{"compound": "B2 RuGa", "space_group": "No. 221", "experiment": "formation enthalpy = -70.8 kJ/mol, or -0.367 eV per atom (give or take 0.024, by direct synthesis calorimetry)", "method": "RPBE", "ΔEf [eV per atom]": -0.3}
{"compound": "cubic In3GaP4", "space_group": "No. 217", "method": "PW91", "remark": "doubtful: it includes the strain energy of another functional's geometry", "ΔEf [eV per atom]": 0.2}
{"compound": "YPt2CdP", "space_group": "P4/nmm", "method": "r2SCAN", "ΔEf [eV per atom]": -0.7}
{"compound": "monoclinic HfWTi2O8", "space_group": "No. 6", "method": "PBE", "remark": "doubtful: it includes the strain energy of another functional's geometry", "ΔEf [eV per atom]": -2.8}